Formula & Space group & System & Method & Remark & V/N [A^3/atom] & measured \\
\hline
GaIn2N3 & P3m1 & - & r2SCAN & - & 14.2 & - \\
PtHgPb & Imma & - & LDA & - & 21.3 & - \\
Pb3Si3N8 & Pm & - & PBE & - & 14.5 & - \\
ordered Ga0.75In0.25N & I4/mmm & - & PBEsol & - & 10.3 & - \\
Ni2AlAs & Pmn2_1 & - & PBE & - & 13.6 & - \\
ordered W0.5Mo0.5S2 & P-3m1 & - & GFN1-xTB (tight binding) & doubtful: it relaxed to a cell whose proportions differ from the given one's by over 8% & 17.3 & - \\
NiPdSi2 & Pmn2_1 & - & PBE & - & 13.7 & - \\
VIrSi & F-43m & - & r2SCAN & - & 15.6 & - \\
ordered Al1.5Ga0.5O3 & R3 & - & MACE-MPA-0+D3(BJ) (machine-learned potential) & - & 8.9 & - \\
MoVN2 & P4/mmm & - & PET-OMAD-S (machine-learned potential) & - & 9.2 & - \\
PbSiAs2 & R3m & pressure: 1.5 GPa & r²SCAN+D3(BJ) & - & 27.2 & - \\
Sr & Im-3m & - & PBE+D4 & - & 55.7 & Sr (Fm-3m): volume 56.32 Å³/atom (diffraction) \\
PbZnSe2 & R-3m & - & PBEsol & - & 22.9 & - \\
HfZrAs3Se & P4mm & +2% (110) biaxial strain & PBE & - & 20.1 & - \\
Na2S & P6_3/mmc & pressure: 4 GPa & LDA & - & 17.3 & Na2S (Fm-3m) at ambient pressure: volume 23.39 Å³/atom (diffraction) \\
L12 Cu3Au & Pm-3m & - & PET-OMat-S (machine-learned potential) & - & 13.4 & volume 13.08 Å³/atom (diffraction) \\
CaSrHf2O6 & P4/mmm & pressure: 10 GPa & optB88-vdW & - & 13.0 & - \\
bronze-phase TiO2 & - & pressure: 2 GPa & Buckingham (force field) & - & 11.8 & TiO2 (P42/mnm) at ambient pressure: volume 10.39 Å³/atom (diffraction) \\
LuAl3O6 & R3 & - & r2SCAN & - & 9.5 & - \\
GeSi3C3Sn & P3m1 & pressure: 6 GPa & LDA & - & 13.2 & - \\
diaspore-type HScO2 & - & - & PBE & - & 10.1 & - \\
HfWN2 & P-6 & +2.25% (0001) biaxial strain & r2SCAN & - & 11.9 & - \\
HfNbCrN3 & P3m1 & -1% uniaxial strain along [0001] & SevenNet-l3i5 (machine-learned potential) & - & 10.5 & - \\
Mg2Cd2SeTe3 & Fmm2 & - & PBEsol & - & 32.0 & - \\
MoCo2Al & Fm-3m & +1.5% strain applied along the [001] axis & LDA & - & 11.9 & - \\
NiTi & P4/mmm & - & PBE & - & 13.5 & NiTi (P21/m): volume 13.69 Å³/atom (diffraction) \\
AgAl5Cu & P-6m2 & - & SevenNet-0 (machine-learned potential) & - & 16.0 & - \\
Zn4S2SeTe & R3m & - & PBE & - & 23.3 & - \\
LaTaO4 & Cmc21 & - & PBE & - & 14.1 & volume 13.61 Å³/atom (diffraction) \\
Li2O & Pn-3m & - & WC & - & 12.1 & Li2O (Fm-3m): volume 8.18 Å³/atom (diffraction) \\
4H-ZnS & P63mc & - & Stillinger-Weber (force field) & - & 19.7 & volume 19.81 Å³/atom (4-layer polytype, diffraction) \\
CoPtAl2 & P4/mmm & - & PBE & - & 13.2 & - \\